First-principles data

According to SCAN, ordered BaZr0.5Ti0.5O3 (space group P4/mmm, tetragonal) has a volume of 13.8 Å³/atom. According to rigid-ion Morse (force field), ordered Ba0.5Sr0.5Sc2O4 (space group P-31m, trigonal) has a volume of 17.4 Å³/atom. According to PBEsol+D3(BJ), COS (space group R3m) has a volume of 19.7 Å³/atom. At the MACE-MPA-0 (machine-learned potential) level, tetragonal SrCuO2 shows a volume of 13.6 Å³/atom. According to PBEsol, Pb2Ti4O9F2 (space group C2/m, monoclinic) has a volume of 12.3 Å³/atom. At the r2SCAN+rVV10 level, alpha-NiMoO4 (biaxially strained by +2.4% in the (001) plane) shows a volume of 12.3 Å³/atom. According to r2SCAN, YbCl2 (space group Pnnm, orthorhombic) has a volume of 26.6 Å³/atom. Experiment gives YbCl2 (Pbca) a volume of 25.61 Å³/atom (diffraction). At the PET-OMat-S+D3(BJ) (machine-learned potential) level, SiF4 (space group I-43m, cubic) shows a volume of 15.9 Å³/atom. Measurements on it find a volume of 15.83 Å³/atom (diffraction).